Calculated properties

Compound & Symmetry & Case & measured & Functional & Remark & Result \\
\hline
hexagonal Al$_2$GaN$_3$ & P6$_3$mc, hexagonal & neutral V$_{Al}$ (site 2 of 2), supercell size: 48 atoms & - & DFT-LDA & doubtful: the moment doesn't fit the electron count, so bands are partly filled on this k-mesh & net spin moment of the cell 1.44 μB; largest spin moment on one atom 0.282 μB \\
monoclinic ordered W$_{0.25}$Mo$_{0.75}$ & C2/m, monoclinic & - & - & MACE-MPA-0 (machine-learned potential) & without LO-TO splitting & highest zone-center phonon frequency 244 cm-1 \\
AuCu3-type LaSn$_3$ (111) & - & d$_{slab}$ = 8.2 Å & - & PW91 & doubtful: it includes the strain energy of another functional's geometry & surface energy 0.40 J/m2 \\
alpha-N$_4$Si$_3$ & - & C$_{N}$ (site 4 of 4), on 1 of 16 sublattice sites & - & DFT (PBEsol) & doubtful: it includes the strain energy of another functional's geometry & substitution energy 4.13 eV \\
hexagonal CuNi (11$\bar{2}$0) & P$\bar{6}$m2, hexagonal & d$_{slab}$ = 3.7 Å & - & DFT (PBE) & - & work function 4.48 eV \\
anatase-type O$_2$Zr (110) & I4$_1$/amd, tetragonal & d$_{slab}$ = 8.5 Å & O2Zr (monoclinic, P21/c): mean surface energy = 2.9 J/m² (surface enthalpy, hydrated surface, averaged over facets, calorimetry on nanoparticles) & revPBE & doubtful: it includes the strain energy of another functional's geometry & surface energy 1.38 J/m2 \\
trigonal AgAlTe$_2$ & P3m1, trigonal & - & - & PET-MAD-S 1.6 (machine-learned potential) & without LO-TO splitting & highest zone-center phonon frequency 360 cm-1 \\
rhombohedral LiNbO$_3$ & R3c, rhombohedral & - & formation enthalpy = -1342 kJ/mol (rhombohedral, powder, 298 K, oxide melt solution calorimetry with thermochemical cycle) & SevenNet-0 (machine-learned potential) & - & formation energy -2.51 eV/atom \\
orthorhombic GeSiTi (110) & F222, orthorhombic & d$_{slab}$ = 8.5 Å & - & DFT (PBE) & - & surface energy 1.83 J/m2 \\
HfZrN2 & P4/mmm & - & - & DFT (PBEsol) & - & density of states within about 0.4 eV of the Fermi level 0.311 states/eV per atom; shear modulus (Hill average) 166.7 GPa; Young's modulus (Hill average) 416.7 GPa; energy of mixing from HfN and ZrN in the Fm-3m structure 0.489 meV/atom; Poisson's ratio (Hill average) 0.250; longitudinal speed of sound in a polycrystal 6.847 km/s \\
orthorhombic O$_5$Ta$_2$ (010) & Pmmn, orthorhombic & d$_{slab}$ = 6.6 Å & bulk O5Ta2 (Amm2): band gap = 4.0 eV (powder, diffuse reflectance) & revPBE & - & theoretical smallest direct gap 2.825 eV \\
monoclinic Bi$_2$S$_3$Sb$_2$Te$_3$ & Cm, monoclinic & - & - & PBE+D3 & - & volume 29.3 Å³/atom \\
InGaPSb & P2221 & neutral H interstitial, 32-atom cell, from the pure elements & - & DFT (PBEsol) & doubtful: it includes the strain energy of another functional's geometry & formation energy 0.49 eV \\
orthorhombic CsF$_2$K$_3$O$_6$P$_2$ & Pmn2$_1$, orthorhombic & - & - & r2SCAN meta-GGA & - & formation energy -2.62 eV/atom \\
hexagonal BN & P$\bar{6}$m2, hexagonal & nanosheet, 2-layer slab & - & DFT-LDA & - & hole mass (harmonic mean over directions) 1.206 m_e \\
orthorhombic Ag$_2$Al$_4$PdZn & Amm2, orthorhombic & - & - & DFT (PBEsol) & - & volume 15.6 Å³/atom \\
Li2VAlO4 & Pmmn & (100) surface, 6.0 Å film & - & DFT (PBEsol) & - & surface energy 0.73 J/m2 \\
hexagonal HfMoN$_2$ (11$\bar{2}$0) & P$\bar{6}$m2, hexagonal & d$_{slab}$ = 4.4 Å & - & DFT (PBEsol) & - & density of states within about 0.2 eV of the Fermi level 0.677 states/eV per atom \\
SnC & P63mc & V substituting for Sn (site 2 of 2), under +0.8% of biaxial strain in the (0001) plane, 6.25% V & - & PBEsol0 & - & theoretical gap between filled and empty levels 0.000 eV; net spin moment of the cell 1 μB; largest spin moment on one atom 0.887 μB \\
orthorhombic ordered Sn$_{0.75}$Ge$_{0.25}$O$_2$ & Immm, orthorhombic & Ga$_{Sn}$ (site 1 of 2), on 1 of 6 sublattice sites & - & DFT (PBEsol) & - & substitution energy 1.51 eV \\
hexagonal Al$_2$BaP$_2$ & P6$_3$/mmc, hexagonal & As$_{P}$, on 1 of 12 sublattice sites & - & DFT (PBE) & - & substitution energy 0.13 eV \\
tetragonal InSn (110) & P4/mmm, tetragonal & d$_{slab}$ = 11.7 Å & - & r2SCAN meta-GGA & - & density of states within about 0.2 eV of the Fermi level 0.461 states/eV per atom \\
rhombohedral CdHgSTe & R3m, rhombohedral & - & - & PET-OMat-S (machine-learned potential) & without LO-TO splitting & highest zone-center phonon frequency 240 cm-1 \\
cubic Mg$_2$Si & Fm$\bar{3}$m, cubic & - & Debye temperature = 398 K & WC & - & longitudinal speed of sound in a polycrystal 7.894 km/s; transverse speed of sound in a polycrystal 4.946 km/s; elastic Debye temperature 584.0 K \\
hexagonal Al$_3$Lu (0001) & P6$_3$/mmc, hexagonal & d$_{slab}$ = 4.6 Å & - & PET-MAD-S 1.6 (machine-learned potential) & - & surface energy 1.32 J/m2 \\
tetragonal ordered PbS$_{0.5}$Se$_{0.5}$ (110) & P4/mmm, tetragonal & d$_{slab}$ = 9.0 Å & - & PW91 & - & electron affinity 3.72 eV \\
TiVCo2Si2 & Pmn21 & (100) surface, 3.6 Å film & - & DFT (PBE) & - & density of states within about 0.2 eV of the Fermi level 1.119 states/eV per atom \\
ScCu2InO4 & P-3m1 & Sn substituting for Sc, 1 in 4 & - & DFT-LDA & - & lattice constant a 3.250 Å; lattice constant c 11.37 Å; mean distance from the doped site to its 6 nearest neighbours 2.153 Å; change in volume per atom 2.000 % \\
hexagonal ordered W$_{0.5}$Mo$_{0.5}$S$_2$ & P$\bar{6}$m2, hexagonal & neutral V$_{Mo}$, 24-atom supercell at +3% equibiaxial strain parallel to (0001), pure elements as reservoirs & - & PET-OMat-S+D3(BJ) (machine-learned potential) & - & formation energy 6.56 eV \\
GeSb2Se2Te2 & R3m & - & - & rev-vdW-DF2 & - & volume 28.5 Å³/atom \\
monoclinic ordered Sb$_2$Se$_{1.5}$Te$_{1.5}$ & Cm, monoclinic & - & - & DFT (PBEsol) & - & volume 28.5 Å³/atom \\
MoSe$_3$TeW & - & nanosheet & - & DFT (PBEsol) & - & mean distance to the nearest neighbour 2.552 Å; height between the outermost atoms 3.781 Å; lattice constant a 6.646 Å; lattice constant b 11.50 Å; mean distance from Te to its 3 nearest neighbours 2.706 Å; mean distance from Se to its 3 nearest neighbours 2.523 Å \\